Simulation summary

[GGA-PBE] KH3F4 [R-3c], uniaxial strain ∥ [1-100]: +4.5%: cell parameter a = 7.680 Å, lattice parameter c = 12.48 Å, density ρ = 1.897 g/cm^3, average nearest-neighbor distance = 1.267 Å, d_min(K–first shell) = 2.737 Å, longest K–neighbour distance in the first coordination sphere = 2.818 Å; vs observed: unstrained KH3F4 (R-3c): a = 7.458, c = 11.818 Å (173 K)
[PET-MAD-S 1.6+D3(BJ) (machine-learned potential)] antimony tritelluride [R-3m], biaxially strained by -1.5% in the (0001) plane (remark: without LO-TO splitting): top zone-centre optical mode = 185 cm-1; vs observed: unstrained Sb2Te3 (rhombohedral, R-3m): highest zone-centre phonon 165 cm⁻¹ (Raman spectroscopy)